formula; space group; system; functional; remark; calculated direct gap E_g,dir [eV]; lab value
tetragonal Al2SbBi(110); I-42d, #122; 8.8-Å-thick slab; TASK; -; 1.894; -
MgGaNO; Pca21; (100) surface, 14.0 Å film; SOGGA; -; 1.730; -
monoclinic Mg5CdS6; C2/m, #12; -; r²SCAN+rVV10+SOC; -; 2.651; -
RbNaHg2Br6; R-3; (11-20) surface, 10.7 Å film; r²SCAN+D3(BJ); -; 3.038; -
trigonal GaAl2BP4(11-20); P3m1, #156; 5.5-Å-thick slab; GGA-PBEsol; -; 0.345; -
monoclinic PbSnS2; P2_1/c, #14; sheet, 2L; evGW0@PBEsol; -; 2.069; -
orthorhombic PbCd3Se2Te2(010); Amm2, #38; 10.1-Å-thick slab; r²SCAN; -; 2.048; -
cubic BNbO4; F-43m, #216; -; HISS+SOC; -; 7.296; -
As2OS2; P1; sheet, 2 layers; rVV10; -; 1.618; -
orthorhombic ordered Mg0.5Zn0.5Te(100); Pnma, #62; 11.2-Å-thick slab; HSE; -; 2.116; -
orthorhombic ordered Mg0.5Zn0.5S(010); Pnma, #62; 3.7-Å-thick slab; HISS; doubtful: the cells may differ in a second way, such as a distortion that only some of them made, so their differences needn't come from the stated change; 4.818; -
Pb3Sn3SeTe5; P2/m; (110) surface, 11.6 Å film; HSE; -; 0.631; -
orthorhombic ordered Mg0.5Zn0.5O(010); Pmc2_1, #26; 16.8-Å-thick slab; r²SCAN; -; 2.131; Mg0.5Zn0.5O (alloy, P63mc): band gap = 4.5 eV (film)
orthorhombic ScTaCo2Bi2(100); Pmn2_1, #31; 4.3-Å-thick slab; r²SCAN+rVV10; -; 0.431; -
tetragonal ZrSnO4; I-4m2, #119; -; DFT-LDA; -; 3.378; -
monoclinic YAl3O6(001); C2/c, #15; 10.2-Å-thick slab; HSE; -; 5.302; -